DFT results

Calculations on the (11-20) surface of HgAs2 (P-3m1) (11.1 Å film) with vdW-DF3-opt2 (remark: doubtful) yield an E_vac − E_F of 4.5 eV.
Calculations on the (11-20) surface of RuCuZn2 (R-3m) (13.4 Å film) with HSE06 hybrid DFT (remark: doubtful: it includes the strain energy of another functional's geometry) yield a surface formation energy of 1.6 J m⁻².
Calculations on Sc substituting for Ti in TiWCoPt (Pmmm) (1 in 8) with r²SCAN+SOC (remark: doubtful: it includes the strain energy of another functional's geometry) yield a substitutional energy of 0.7 eV.
Calculations on Sb_{W} (site 2 of 2) in MoSe8VW2 (Pmm2) (on 1 of 4 sublattice sites) with rVV10 yield a substitutional energy of 3.9 eV.
With DFT (PBEsol), we obtain for AtNaO6Sr2 (Fm-3m) a bulk modulus K of 85 GPa.
Calculations on FeO6RuSr (P312) with PET-OMat-S (machine-learned potential) yield a bulk modulus K of 88 GPa.
With HSE03+SOC, we obtain for MoNbP3Ta (010) (Cm) (4.9 Å thick film) a theoretical bandgap energy of 0.0 eV.
Calculations on Ir substituting for Mg in geikielite (MgTiO3) (R-3) (1 in 8) with HSE06 hybrid DFT (remark: doubtful: it includes the strain energy of another functional's geometry) yield a substitutional energy of 7.1 eV.
With rVV10, we obtain for a freestanding sheet of BrH3O (R3m) (1 ML) a cleavage energy E_cl of 0.2 J m⁻².
With r²SCAN+SOC, we obtain for Cs_{Ba} in Ba2Ge4IrPt3 (P-4m2) (on 1 of 8 sublattice sites) (remark: doubtful: the cells may differ in a second way, such as a distortion that only some of them made, so their differences needn't come from the stated change) a DOS within ~0.4 eV of E_F of 0.515 states/eV per atom.
With HSE06 hybrid DFT, we obtain for the (110) surface of TaO2 (I41/a) (6.8 Å film) an ionization potential of 4.7 eV.
With DFT (PBEsol), we obtain for Bi_{Si} in Ir3Si (I4/mcm) (12.5% Bi-doped) (remark: doubtful: the average over energy may be far from the value at the Fermi level itself, and can even change the other way) a DOS within ~0.4 eV of E_F of 0.566 states/eV per atom.
With r2SCAN meta-GGA, we obtain for Sb_{Sn} in Nb5Sn (C2/m) (on 1 of 4 sublattice sites) a DOS within ~0.4 eV of E_F of 0.802 states/eV per atom.
With DFT (PBEsol), we obtain for GaSc5Te4 (100) (I4/m) (9.1 Å thick film) a surface formation energy of 0.9 J m⁻².
Calculations on B4DyW (Pbam) with HSE06 hybrid DFT yield a magnetic moment of 0.8 μB per atom.
Calculations on a neutral Pb interstitial in PbO (I4/m) (24-atom cell) with HSE06 hybrid DFT yield a theoretical widest DOS gap near the Fermi level E_F of 1.633 eV and a theoretical energy of the lowest unoccupied state relative to the highest occupied state of 0.000 eV. When undoped PbO (tetragonal alpha-PbO, P4/nmm) is measured, the band gap is 1.9 eV (optical measurement).
With DFT (PBEsol), we obtain for Al2As2InN (010) (Cm) (7.5 Å thick film) an ionization potential of 5.1 eV.
Calculations on the (100) surface of Cs2IrClBr5 (I4mm) (7.4 Å film) with HSE06 hybrid DFT (remark: doubtful: it includes the strain energy of another functional's geometry) yield a surface formation energy of 0.1 J m⁻².
Calculations on FeIO6Sr (11-20) (P312) (7.8 Å thick film) with HSE06 hybrid DFT (remark: not the ground state) yield a theoretical bandgap energy of 1.6 eV.
Calculations on Se_{S} (site 7 of 10) in MoNbS10Ta3 (Cm) (on 1 of 30 sublattice sites) with HISS (remark: doubtful: the average over energy may be far from the value at the Fermi level itself, and can even change the other way) yield a DOS within ~0.4 eV of E_F of 0.439 states/eV per atom.
Calculations on a (100) slab of copper indium telluride (CuInTe2) (Pmn21) (8.8 Å thick film) with DFT-LDA yield an EA of 4.3 eV.
With MACE-MPA-0 (machine-learned potential), we obtain for As2PSr3 (P-62m) a formation energy from the elements of -1.1 eV/atom.
Calculations on Co3Fe2Ge (P-3m1) with DFT (PBEsol) yield a maximum local spin moment of 2.780 μB.
With rMS-RPBEl, we obtain for ordered Cd0.75Zn0.25Te0.5Se0.5 (C2) an electron effective mass m* of 0.08 m₀.
With HSE06 hybrid DFT, we obtain for Au3In2Ni2Pd2 (Cm) a DOS within ~0.4 eV of E_F of 0.312 states/eV per atom and a Pd4Au3In2–Ni4Au3In2 mixing energy (C2/m endmembers as reference) of 24.59 meV/atom.
Calculations on Al substituting for Zn in Sr4Zn (Pm-3m) (1 in 8) with r2SCAN meta-GGA yield a DOS within ~0.4 eV of E_F of 1.255 states/eV per atom.
Calculations on a neutral Se vacancy (site 4 of 5) in ZrSn4Se10 (P-3m1) (45-atom cell) with DD-RSH-CAM yield a theoretical widest DOS gap near the Fermi level E_F of 0.954 eV and a theoretical energy of the lowest unoccupied state relative to the highest occupied state of 0.954 eV.
Calculations on Bi substituting for Se in KLi2SbSe4 (I-42m) (1 in 16) with DFT-LDA yield a theoretical widest DOS gap near the Fermi level E_F of 1.005 eV and a theoretical energy of the lowest unoccupied state relative to the highest occupied state of 0.000 eV.
Calculations on V_{O}^0 (next to 1 Cu and 3 Ga) in AlCuGa4O8 (F-43m) (periodic cell with 28 atoms) with HSE06 hybrid DFT yield a DOS within ~0.4 eV of E_F of 0.000 states/eV per atom.
Calculations on V_{O}^0 (site 4 of 4) in CaO4Sb2 (C2/m) (periodic cell with 28 atoms) with HSE06+D3(BJ) yield a theoretical widest DOS gap near the Fermi level E_F of 1.342 eV and a theoretical energy of the lowest unoccupied state relative to the highest occupied state of 1.342 eV.
With HSE06 hybrid DFT, we obtain for WO3 (Pm-3m) a theoretical widest DOS gap near the Fermi level E_F of 1.634 eV and a theoretical energy of the lowest unoccupied state relative to the highest occupied state of 1.634 eV. When WO3 (P21/c) is measured, the band gap is 2.7 eV (indirect).
With PBEsol+DMFT, we obtain for FeGeHf (001) (I4/mmm) (13.1 Å thick film) a maximum PM-phase persistent d-shell moment of 1.640 μB and a maximum short-time (τ = 0) d-shell moment of 2.251 μB.